DFT results

Hf2Ti3N5 in C2/m, +1% biaxial strain in the (001) plane
functional: SCAN
DOS near EF (about ±0.2 eV): 0.403 states/eV per atom

In4NSb3 in Cm
functional: PBEsol
mean bond length between the N site and its 4 nearest neighbours: 2.275 Å

ordered WSe0.5Te1.5, atomically thin sheet, ΔL/L0 = +3% along the in-plane direction orthogonal to a shortest lattice vector, other dimensions clamped
functional: HSE06@PBE
calculated bandgap: 1.51 eV

MgGeSb2 in Pna21, No. 33, -1% biaxial strain parallel to (001)
functional: PBEsol
remark: doubtful: the gap is so narrow that the bands may be inverted
hole eff. mass (directional harmonic avg.): 0.103 m0

bct Sn in I4/mmm
functional: WC
DOS near EF (about ±0.4 eV): 0.547 states/eV per atom

orthorhombic perovskite NaZnF3
functional: r2SCAN
unit-cell edge length a: 5.593 Å
b-axis lattice constant: 7.706 Å
unit cell dimension c: 5.355 Å
density: 4.183 g/cc
avg. NN distance rNN: 2.074 Å
shortest Na nearest-neighbour distance: 2.256 Å
expt.: a = 5.579, b = 7.765, c = 5.409 Å (293 K, diffraction, on the paper's own axes)

ordered AgTa0.5Nb0.5O3 in R3, No. 146
functional: MACE-MPA-0 (machine-learned potential)
incompressibility: 80 GPa

ordered Sr0.5Ba0.5F2 in P4/mmm, No. 123
functional: PET-MAD-S 1.6 (machine-learned potential)
shear modulus (VRH average): 32.23 GPa
Hill-averaged Young's modulus: 83.10 GPa
C11: 106.3 GPa
C12: 42.07 GPa
C13: 45.28 GPa
C33: 114.1 GPa

YSc2InN4 in Pmm2, No. 25, +2% biaxial strain parallel to (001)
functional: HSE06
calculated bandgap: 1.80 eV

Sc3Ta3Al2N2 in Amm2
functional: MACE-MPA-0 (machine-learned potential)
softest optical mode frequency at q = 0 (negative if unstable): 65.12 cm⁻¹

Ga5AlP6 in Cm, No. 8
functional: PBEsol
density: 3.854 g/cc
avg. NN distance rNN: 2.353 Å
unit-cell edge length a: 14.28 Å
b-axis lattice constant: 3.840 Å
unit cell dimension c: 9.170 Å
angle between the a and c axes of the conventional cell: 105.9 deg

wurtzite GaAs
functional: GFN1-xTB (tight binding)
incompressibility: 54 GPa
expt.: GaAs (zincblende, F-43m): bulk modulus = 74.8 GPa

HfSnO4 in P-4m2, No. 115
functional: r2SCAN
calculated bandgap: 2.46 eV

HfZr2Cr in Pmmm, No. 47, -1% biaxial strain parallel to (010)
functional: MACE-MPA-0 (machine-learned potential)
elastic strain energy: 1.678 meV/atom
average of the two in-plane principal stresses (tension taken as positive): -1.299 GPa

TaNb3VN5 in R3m, No. 160, at 2 gigapascals
functional: optB88-vdW
calculated bandgap: 0.00 eV

Na2TaNbO6 in P4/mmm
functional: PBEsol
calculated Eg^dir: 2.002 eV

La4Y2O9 in C2/m, No. 12, +3% biaxial strain parallel to (001), zero out-of-plane strain
functional: PBE
hole eff. mass (directional harmonic avg.): 1.511 m0
elastic strain energy: 18.45 meV/atom
average of the two in-plane principal stresses (tension taken as positive): 5.948 GPa

Ni4Cu3In7 in P3m1, at 10 GPa
functional: PBEsol
remark: doubtful
density: 9.119 g/cc
avg. NN distance rNN: 2.578 Å
shortest In nearest-neighbour distance: 2.563 Å
distance from indium to the furthest atom in its first coordination sphere: 3.304 Å
relative volume variation: -15.81 %

BiSbSeTe2, atomically thin sheet, biaxial in-plane strain ε = -1.5%
functional: PET-OMAD-S (machine-learned potential)
elastic strain energy: 2.834 meV/atom
mean normal membrane stress (tension positive): -1.006 N/m

Sc2Se2Te in R3m, No. 160
functional: PBE+D2
remark: doubtful: it includes the strain energy of another functional's geometry
heat of formation: -1.45 eV atom⁻¹

AlBN2 in Pmmn, No. 59
functional: LDA
remark: doubtful
hole eff. mass (directional harmonic avg.): 1.017 m0

Ga3AlPBi3 in Cm, No. 8
functional: AM05
remark: doubtful
DOS near EF (about ±0.2 eV): 0.065 states/eV per atom

ordered Ga0.5Al0.5N in Cm, No. 8, 44% unlike-species pairs, Cm ordering
functional: r2SCAN
remark: doubtful: it includes the strain energy of another functional's geometry
ΔE relative to the Cm ordered structure (50% unlike pairs): 0.754 meV/atom

HfMnZn in Ama2, No. 40
functional: PBE
net magnetic moment μ: 0.16 μB per atom